hybrid DFT (HSE06) predicts that 2H-silicon carbide (under -0.5% of biaxial strain in the (0001) plane) has a calculated largest gap near EF of 3.122 eV and a calculated energy of the lowest unoccupied state relative to the highest occupied state of 3.122 eV. Measurements on unstrained SiC (P63mc) find a band gap of 3.33 eV (optical). hybrid DFT (HSE06) gives Y substituting for Ba (5-fold site) in Ba2S3 [I41md] (25% Y) (remark: doubtful) a calculated largest gap near EF of 0.632 eV, a net μ_spin per cell of 0.333 μB and a largest atomic spin magnetic moment of 0.113 μB. r2SCAN+D4 gives bismuth telluride chloride (BiTeCl) [P63mc, #186] (under +1.6% of biaxial strain in the (0001) plane (on the ordered crystal's own axes)) a calculated largest gap near EF of 1.439 eV and a calculated energy of the lowest unoccupied state relative to the highest occupied state of 1.439 eV. When unstrained BiTeCl (polar hexagonal layered, P63mc) is measured, the band gap is 0.7 eV (optical spectroscopy). PBE0@PBE gives carbon dioxide (CO2) [P3121, #152] a calculated largest gap near EF of 9.334 eV and a calculated energy of the lowest unoccupied state relative to the highest occupied state of 9.334 eV. PBE+D3(BJ) gives ordered WS1.5Se0.5 [Pmm2, #25] a calculated largest gap near EF of 0.865 eV and a calculated energy of the lowest unoccupied state relative to the highest occupied state of 0.865 eV. HSEsol predicts that a substitutional Cu impurity at the Zr site in ordered Hf0.5Zr0.5O2 [P21, #4] (1 in 4) has a calculated largest gap near EF of 3.818 eV, a calculated energy of the lowest unoccupied state relative to the highest occupied state of 1.039 eV, a net μ_spin per cell of 1 μB and a largest atomic spin magnetic moment of 0.407 μB. PBE0 gives a substitutional Ta impurity at the Zr site in S6Sn2Zr [P-3m1, #164] (1 in 4) a calculated largest gap near EF of 1.128 eV and a calculated energy of the lowest unoccupied state relative to the highest occupied state of 0.000 eV. HSE06@PBE predicts that Se substituting for Te in ZnTe [F-43m] (1 in 16) has a calculated largest gap near EF of 1.853 eV and a calculated energy of the lowest unoccupied state relative to the highest occupied state of 1.853 eV. Experimentally, undoped ZnTe (cubic, F-43m) has a band gap of 2.28 eV (300 K, direct). DFT (r2SCAN) predicts that B on a lattice site in rhombohedral graphite (carbon) [R-3m, #166] (3.12% B) has a calculated largest gap near EF of 0.209 eV and a calculated energy of the lowest unoccupied state relative to the highest occupied state of 0.000 eV. In experiments on undoped C (phase not stated), the band gap is 5.5 eV (293 K, insulating carbon). DFT-PBE predicts that a two-dimensional crystal of ordered In0.5Ga0.5S0.5Se0.5 has a calculated largest gap near EF of 1.437 eV and a calculated energy of the lowest unoccupied state relative to the highest occupied state of 1.437 eV. PBE+D3 gives a neutral vacancy on the Cl sublattice (5-fold site) in Cl8Li6Mg Suzuki phase (30-atom cell) a calculated largest gap near EF of 3.559 eV and a calculated energy of the lowest unoccupied state relative to the highest occupied state of 0.454 eV. HSE06@PBE predicts that a neutral vacancy on the Pb sublattice in lead tetrafluoride (PbF4) [I4/mmm, #139] (25-atom cell) has a calculated largest gap near EF of 3.226 eV, a calculated energy of the lowest unoccupied state relative to the highest occupied state of 3.226 eV, a net μ_spin per cell of 4 μB and a largest atomic spin magnetic moment of 0.787 μB. HSE06@PBE predicts that CO4Si [C2221, #20] has a calculated largest gap near EF of 8.579 eV and a calculated energy of the lowest unoccupied state relative to the highest occupied state of 8.579 eV. DFT (LDA) gives a substitutional N impurity at the O site (site 2 of 3) in KLaO6Ti2 [P4/mmm, #123] (8.33% N) a calculated largest gap near EF of 1.227 eV and a calculated energy of the lowest unoccupied state relative to the highest occupied state of 0.000 eV. DFT-PBEsol predicts that neutral Mg on the Cr site in magnesiochromite (magnesium chromite) (28-atom cell) (remark: not the ground state) has a calculated largest gap near EF of 0.689 eV and a calculated energy of the lowest unoccupied state relative to the highest occupied state of 0.000 eV. Measurements on MgCr2O4 (Fd-3m) find a band gap of 3.47 eV (nanostructure, UV-vis absorbance). HSE03 gives Ba3Hf2O9Zr [P4/mmm, #123] a calculated largest gap near EF of 4.644 eV and a calculated energy of the lowest unoccupied state relative to the highest occupied state of 4.644 eV. rSCAN gives Cd substituting for Mg in Mg4SnSiO8 [F-43m] (1 in 8) a calculated largest gap near EF of 2.786 eV and a calculated energy of the lowest unoccupied state relative to the highest occupied state of 2.786 eV. DFT (LDA) predicts that a neutral vacancy on the Ti sublattice in BrPTi [P3m1, #156] (27-atom cell) has a calculated largest gap near EF of 0.237 eV and a calculated energy of the lowest unoccupied state relative to the highest occupied state of 0.227 eV. PBE0 gives a neutral vacancy on the Te sublattice in α-germanium monotelluride [R3m, #160] (under +1.6% of biaxial strain in the (0001) plane, 32-atom cell) a calculated largest gap near EF of 1.605 eV and a calculated energy of the lowest unoccupied state relative to the highest occupied state of 1.605 eV. When undoped GeTe (R3m) is measured, the optical gap is 0.8 eV (crystalline, approximate absorption edge, probably Burstein-shifted above the true gap). DFT-PBEsol gives ordered Cd0.5Mg0.5Te [P3m1, #156] (under +1.6% of biaxial strain in the (0001) plane) a calculated largest gap near EF of 1.184 eV and a calculated energy of the lowest unoccupied state relative to the highest occupied state of 1.184 eV. DFT-PBE predicts that GeO6Si2 [C2, #5] has a calculated largest gap near EF of 4.417 eV and a calculated energy of the lowest unoccupied state relative to the highest occupied state of 4.417 eV. r2SCAN+D3(BJ) gives a neutral As-on-Sb antisite in Ga6P3Sb2As [P1] (48-atom cell) a calculated largest gap near EF of 0.802 eV and a calculated energy of the lowest unoccupied state relative to the highest occupied state of 0.802 eV. DFT (LDA) gives a substitutional Bi impurity at the Hf site in ordered Hf0.5Zr0.5SSe [P-3m1, #164] (1 in 4) (remark: doubtful: the k-mesh, or the interpolation on it, may be too coarse) a calculated largest gap near EF of 0.205 eV. HSE06@PBE gives a neutral vacancy on the O sublattice (site 2 of 3) in θ-aluminum oxide [C2/m, #12] (60-atom cell) a calculated largest gap near EF of 4.496 eV and a calculated energy of the lowest unoccupied state relative to the highest occupied state of 4.496 eV. In experiments on undoped Al2O3 (θ, C2/m), the band gap is 7.4 eV. DFT-PBEsol gives a neutral vacancy on the P sublattice in gallium(III) phosphide (GaP) (32-atom cell) a calculated largest gap near EF of 0.858 eV and a calculated energy of the lowest unoccupied state relative to the highest occupied state of 0.000 eV. When undoped GaP (F-43m) is measured, the band gap is 2.26 eV (300 K). BLYP predicts that a substitutional N impurity at the C site in calcium acetylide-II (25% N) has a calculated largest gap near EF of 1.767 eV and a calculated energy of the lowest unoccupied state relative to the highest occupied state of 0.000 eV. DFT (LDA) gives Sb substituting for Te (site 1 of 3) in Mo2SeTe3 [Pmm2] (1 in 12) a calculated largest gap near EF of 0.340 eV and a calculated energy of the lowest unoccupied state relative to the highest occupied state of 0.000 eV. mBJ gives neutral Al on the Ga site in ordered Ga0.5Al1.5O3 [R3, #146] (40-atom cell) a calculated largest gap near EF of 6.519 eV and a calculated energy of the lowest unoccupied state relative to the highest occupied state of 6.519 eV. In the lab, Ga0.5Al1.5O3 (alloy, R-3c) shows a band gap of 7.88 eV (film, XPS energy-loss onset). PW91+U gives a substitutional N impurity at the O site (next to 1 Zr) in ordered PbZr0.5Ti0.5O3 [I4mm, #107] (1 in 18) (remark: doubtful: the moment doesn't fit the electron count, so bands are partly filled on this k-mesh) a calculated largest gap near EF of 1.560 eV and a calculated energy of the lowest unoccupied state relative to the highest occupied state of 0.000 eV. DFT-PBE predicts that a substitutional Br impurity at the Te site (site 4 of 6) in a sheet of Bi3SbTe6 (1 in 12) has a calculated largest gap near EF of 0.523 eV and a calculated energy of the lowest unoccupied state relative to the highest occupied state of 0.000 eV. mBJ predicts that neutral Al on the In site in ordered In0.5Al0.5N [P3m1, #156] (36-atom cell) has a calculated largest gap near EF of 2.067 eV and a calculated energy of the lowest unoccupied state relative to the highest occupied state of 2.067 eV. Experiment gives In0.5Al0.5N (alloy, wurtzite, P63mc) an optical gap of 2.56 eV (film, sputtered on sapphire, degenerate n-type 10^20-10^21 cm-3, Burstein-Moss shifted). DFT-PBE predicts that a neutral vacancy on the O sublattice (3-fold site) in ordered Zr0.75Ti0.25O2 [I-42m, #121] (24-atom cell) has a calculated largest gap near EF of 2.311 eV and a calculated energy of the lowest unoccupied state relative to the highest occupied state of 0.535 eV.